[DFT (PBEsol)] Cd6Se2TeS3 [P1]: electron effective mass m* = 0.07 m_0
[TM] Ga5Al3Sb7As [Pm] (remark: doubtful: it includes the strain energy of another functional's geometry): ΔEf = -0.1 eV per atom
[DFT (PBEsol)] Lu4NO3 [No. 221]: electronic density of states near the Fermi level (within about 0.2 eV) = 0.276 states/eV per atom, G_VRH = 111.3 GPa, modulus of elasticity (Hill average) = 275.0 GPa, elastic tensor component C11 = 394.5 GPa, elastic tensor component C12 = 62.39 GPa, elastic tensor component C44 = 84.73 GPa
[MACE-MPA-0 (machine-learned potential)] Sc2Co2MnFeGe4 [No. 21] (remark: not the ground state; without LO-TO splitting): maximum zone-center phonon frequency (no LO-TO splitting) = 292 cm-1
[PBEsol+SOC] In2GaAlP4 [No. 156], at 8 GPa: frequency of the lowest Γ-point optical mode (negative values denote imaginary frequencies) = 34.86 cm-1
[HSE06 hybrid DFT] Hg3Mg2Zn2Se7 [No. 1]: mean interatomic distance between magnesium and its 4 nearest neighbouring atoms = 2.578 Å
[B1WC] KS [No. 71]: calculated Eg = 2.8 eV
[HSE06 hybrid DFT] Pt5Au4 [No. 139]: electronic density of states near the Fermi level (within about 0.4 eV) = 0.508 states/eV per atom
[BEEF-vdW] HfSnO4 [Cmmm], -1.5% biaxial strain in the (100) plane: atomic volume = 12 Å^3/atom
[HSE06 hybrid DFT] chalcopyrite CdGeAs2 [No. 122], +3.6% shear strain between [001] and [110]: calculated Eg = 0.4 eV; vs experiment: unstrained CdGeAs2 (I-42d): band gap = 0.53 eV
[optB88-vdW] Au2Al [No. 189]: electronic density of states near the Fermi level (within about 0.2 eV) = 0.369 states/eV per atom
[SOGGA] Ca2Mn4PbGe3 [No. 38]: electronic density of states near the Fermi level (within about 0.2 eV) = 0.461 states/eV per atom, spin polarization P close to the Fermi level = -2.94 %, largest single-site spin moment (m_max) = 2.197 μB
[r2SCAN meta-GGA] ZrPdPt7 [No. 42]: atomic volume = 16 Å^3/atom
[r2SCAN meta-GGA] YTiSi [No. 129]: electrical resistivity at 300 K = 65 μΩ·cm
[vdW-DF-cx] PdNiSi2 [No. 123] (remark: doubtful: it includes the strain energy of another functional's geometry): ΔEf = -0.3 eV per atom
[optPBE-vdW] YLuInO2 [No. 107]: atomic volume = 20 Å^3/atom
[r2SCAN meta-GGA] CuAu-ordered CuInS2 [No. 115], +1% biaxial strain in the (001) plane: atomic volume = 21 Å^3/atom; vs experiment: unstrained CuInS2 (I-42d): volume = 21.20 Å³/atom (diffraction)
[HSE06 hybrid DFT] Rh4Ni [I4/m], at 10 GPa (remark: without LO-TO splitting): maximum zone-center phonon frequency (no LO-TO splitting) = 243 cm-1
[DFT-LDA] Ca2SnGeS4 [P2/m]: vt (polycrystal) = 3.284 km s⁻¹, θD^el = 388.4 K
[r2SCAN meta-GGA] MnHfO3 [No. 148]: calculated density = 7.721 g/cc, average nearest-neighbor distance ⟨dNN⟩ = 2.052 Å, length of lattice vector a = 5.396 Å, c = 14.40 Å, mean Hf-site bond distance (CN = 6) = 2.097 Å
[HSE06 hybrid DFT] ordered BaS0.5Se0.5 [No. 166], on the lattice of Pb2SSe: calculated minimum direct band gap = 2.322 eV
[MACE-MPA-0 (machine-learned potential)] Zr2TiNi [No. 99]: bulk modulus K = 106 GPa
[HISS] SrAg2InGe [No. 44]: atomic volume = 24 Å^3/atom
[DFT-LDA] NaMnSb [No. 129], -1% uniaxial strain along [100]: calculated Eg = 0.7 eV
[DFT (PBEsol)] SrVO2 [No. 12]: θD^el = 561.4 K
[rVV10] Ge2InSbSe5 [No. 160]: calculated Eg = 0.0 eV
[DFT (PBEsol)] ZnHgS2 [P3m1] (remark: without LO-TO splitting): maximum zone-center phonon frequency (no LO-TO splitting) = 334 cm-1
[TASK] HfSiC2 [Pmc21]: calculated Eg = 0.9 eV
[HSE06+BSE] Sr4AlGa3O10 [No. 42]: n_BSE(589 nm) = 1.933
[r2SCAN+D3(BJ)] PtSSe [P3m1], at 6 GPa (remark: without LO-TO splitting): maximum zone-center phonon frequency (no LO-TO splitting) = 341 cm-1
[vdW-DF3-opt1] ZrCuAl [No. 194]: electronic density of states near the Fermi level (within about 0.2 eV) = 0.857 states/eV per atom
[MEAM (force field)] MoPt4 [I4/m], +1% biaxial strain in the (001) plane: elastic strain energy = 2.339 meV atom⁻¹, ⟨σ∥⟩ (tension positive) = 2.417 GPa